Simulation summary

We ran MACE-MPA-0 (machine-learned potential) on Pb₂SnTiO₆ [P4mm, tetragonal] and found that its Hill shear modulus is 31.40 GPa, its VRH-averaged elastic modulus E is 82.77 GPa, its C11 is 166.4 GPa, its C12 is 84.49 GPa, its C13 is 50.43 GPa and its C33 is 69.69 GPa.
When WHfS4 [I-4] is calculated with MACE-MPA-0 (machine-learned potential), the Hill shear modulus is 7.80 GPa, the VRH-averaged elastic modulus E is 20.69 GPa, the C11 is 32.57 GPa, the C12 is 10.87 GPa, the C13 is 16.02 GPa and the C33 is 26.74 GPa.
We ran PET-OMat-S+D3(BJ) (machine-learned potential) on In₃GaTeSe₃ [P3m1, trigonal] and found that its Hill shear modulus is 16.06 GPa, its VRH-averaged elastic modulus E is 40.72 GPa, its C11 is 64.79 GPa, its C12 is 22.17 GPa, its C13 is 13.95 GPa and its C33 is 41.79 GPa.
When InLuO₃ [P3m1, trigonal] is calculated with MACE-MPA-0 (machine-learned potential), the Hill shear modulus is 29.23 GPa, the VRH-averaged elastic modulus E is 82.52 GPa, the C11 is 256.1 GPa, the C12 is 159.7 GPa, the C13 is 113.8 GPa and the C33 is 170.8 GPa.
When HfVRe [Imma, orthorhombic] is calculated with PET-MAD-S 1.6 (machine-learned potential), the Hill shear modulus is 61.16 GPa, the VRH-averaged elastic modulus E is 164.6 GPa, the polycrystalline Poisson's ratio ν (Hill average) is 0.346, the vL (polycrystal) is 4.318 km/s, the transverse elastic wave velocity in the polycrystal is 2.096 km/s and the Debye temperature from elastic constants is 275.3 K.
We ran PET-MAD-S 1.6 (machine-learned potential) on rocksalt zirconium monocarbide [Fm-3m, cubic] and found that its Hill shear modulus is 155.4 GPa, its VRH-averaged elastic modulus E is 374.0 GPa, its C11 is 450.6 GPa, its C12 is 90.10 GPa, its C44 is 140.7 GPa and its polycrystalline Poisson's ratio ν (Hill average) is 0.203. Measurements on ZrC (Fm-3m) find a shear modulus of 162 GPa, a Young's modulus of 390 GPa (293 K), a C11 of 472 GPa (rock salt, single crystal), a C12 of 98.7 GPa (cubic, single crystal, 298 K), a C44 of 159.3 GPa (cubic, single crystal, 298 K) and a Poisson's ratio of 0.2 (single crystal, 298 K).
When lead(II) metasilicate [Pm-3m, cubic] (fixed PbGeO₃ cell) is calculated with MACE-MPA-0 (machine-learned potential), the Hill shear modulus is 46.67 GPa, the VRH-averaged elastic modulus E is 123.8 GPa, the C11 is 123.3 GPa, the C12 is 116.9 GPa, the C44 is 140.3 GPa and the polycrystalline Poisson's ratio ν (Hill average) is 0.327. Measurements on unstrained PbSiO3 (amorphous) find a Young's modulus of 44.08 GPa.
When BaAl₂ [Fd-3m, cubic] is calculated with MACE-MPA-0 (machine-learned potential), the Hill shear modulus is 30.48 GPa, the VRH-averaged elastic modulus E is 70.25 GPa, the C11 is 81.43 GPa, the C12 is 9.81 GPa, the C44 is 27.37 GPa and the polycrystalline Poisson's ratio ν (Hill average) is 0.152.
When TiPtSi [Pnma, orthorhombic] is calculated with PET-MAD-S 1.6 (machine-learned potential), the Hill shear modulus is 83.51 GPa and the VRH-averaged elastic modulus E is 217.3 GPa.
When In₂GaAl₂P₅ [R3m, rhombohedral] is calculated with SevenNet-l3i5 (machine-learned potential), the Hill shear modulus is 36.10 GPa, the VRH-averaged elastic modulus E is 91.06 GPa, the C11 is 114.3 GPa, the C12 is 37.01 GPa, the C13 is 33.08 GPa and the C33 is 138.1 GPa.
We ran PET-OMAD-S (machine-learned potential) on rocksalt indium(III) nitride [Fm-3m, cubic] (fixed ScN cell) and found that its Hill shear modulus is 134.3 GPa, its VRH-averaged elastic modulus E is 350.4 GPa, its C11 is 498.6 GPa, its C12 is 199.5 GPa, its C44 is 124.9 GPa and its polycrystalline Poisson's ratio ν (Hill average) is 0.305.
We ran PET-OMat-S (machine-learned potential) on HfMoN₂ [P-3m1, trigonal] and found that its Hill shear modulus is 155.1 GPa, its VRH-averaged elastic modulus E is 391.4 GPa, its C11 is 411.2 GPa, its C12 is 115.2 GPa, its C13 is 237.2 GPa and its C33 is 573.4 GPa.
When CdZnSe₂ [P3m1, trigonal] is calculated with MACE-MPA-0 (machine-learned potential), the Hill shear modulus is 18.03 GPa, the VRH-averaged elastic modulus E is 47.98 GPa and the energy relative to the P-4m2 phase is 12.07 meV per atom.
When cubic perovskite magnesium metastannate is calculated with PET-OMAD-S (machine-learned potential), the Hill shear modulus is 70.47 GPa, the VRH-averaged elastic modulus E is 185.2 GPa, the C11 is 321.1 GPa, the C12 is 88.46 GPa and the C44 is 49.78 GPa.
We ran GGA-PBEsol on wurtzite cadmium(II) oxide and found that its Hill shear modulus is 16.27 GPa, its VRH-averaged elastic modulus E is 46.35 GPa, its C11 is 137.1 GPa, its C12 is 105.1 GPa, its C13 is 90.71 GPa and its C33 is 103.7 GPa.
We ran PET-OMat-S (machine-learned potential) on LiAgFeTe₂ [C2/m, monoclinic] (remark: not the ground state) and found that its Hill shear modulus is 13.45 GPa and its VRH-averaged elastic modulus E is 35.86 GPa.
When α-tungsten monocarbide (fixed WN cell) is calculated with MACE-MPA-0 (machine-learned potential), the Hill shear modulus is 286.2 GPa, the VRH-averaged elastic modulus E is 739.6 GPa, the C11 is 995.4 GPa, the C12 is 421.5 GPa, the C13 is 371.0 GPa and the C33 is 1021 GPa. Measurements on unstrained WC (P-6m2) find a shear modulus of 270 GPa (298 K), a Young's modulus of 703 GPa (298 K), a C11 of 720 GPa (single crystal), a C12 of 254 GPa (single crystal, ultrasonic pulse-echo), a C13 of 267 GPa (single crystal) and a C33 of 972 GPa (single crystal, ultrasonic pulse-echo).
When fluorite-type cobalt disilicide is calculated with GFN1-xTB (tight binding), the Hill shear modulus is 42.34 GPa, the VRH-averaged elastic modulus E is 117.5 GPa, the C11 is 215.3 GPa, the C12 is 152.8 GPa, the C44 is 51.88 GPa and the polycrystalline Poisson's ratio ν (Hill average) is 0.387. In the lab, CoSi2 (Fm-3m) shows a Young's modulus of 160 GPa, a C11 of 225 GPa (single crystal, 298 K, ultrasonic), a C12 of 138 GPa (single crystal, 298 K, ultrasonic) and a C44 of 84 GPa (single crystal, 298 K, ultrasonic).
We ran SevenNet-l3i5 (machine-learned potential) on Zn₂TaNb₃Ge₄Sb₂ [I4mm, tetragonal] and found that its Hill shear modulus is 46.77 GPa, its VRH-averaged elastic modulus E is 125.8 GPa, its C11 is 246.1 GPa, its C12 is 69.88 GPa, its C13 is 91.55 GPa and its C33 is 219.3 GPa.
When InGa₂Sb₃ [I-4m2, tetragonal] is calculated with GGA-PBE (remark: doubtful), the Hill shear modulus is 21.82 GPa, the VRH-averaged elastic modulus E is 55.74 GPa, the C11 is 72.31 GPa, the C12 is 21.87 GPa, the C13 is 30.68 GPa and the C33 is 63.93 GPa.
We ran MACE-MPA-0 (machine-learned potential) on CuMnP [P-62m, hexagonal] (remark: doubtful: it relaxed to a cell whose proportions differ from the given one's by over 8%) and found that its Hill shear modulus is 41.24 GPa, its VRH-averaged elastic modulus E is 101.7 GPa, its C11 is 114.7 GPa, its C12 is 33.80 GPa, its C13 is 38.63 GPa and its C33 is 122.2 GPa.
When CdBe₃S₂Se₂ [P3m1, trigonal] is calculated with PET-OMAD-S (machine-learned potential), the Hill shear modulus is 37.86 GPa, the VRH-averaged elastic modulus E is 96.72 GPa, the C11 is 118.4 GPa, the C12 is 45.34 GPa, the C13 is 39.67 GPa and the C33 is 171.8 GPa.
When Mg3PAs [Pmm2] is calculated with PET-OMat-S (machine-learned potential), the Hill shear modulus is 29.32 GPa and the VRH-averaged elastic modulus E is 72.98 GPa.
When RuGe [Pm-3m, cubic] is calculated with RPBE, the Hill shear modulus is 67.12 GPa, the VRH-averaged elastic modulus E is 181.2 GPa, the C11 is 375.3 GPa, the C12 is 114.6 GPa, the C44 is 41.59 GPa and the polycrystalline Poisson's ratio ν (Hill average) is 0.350.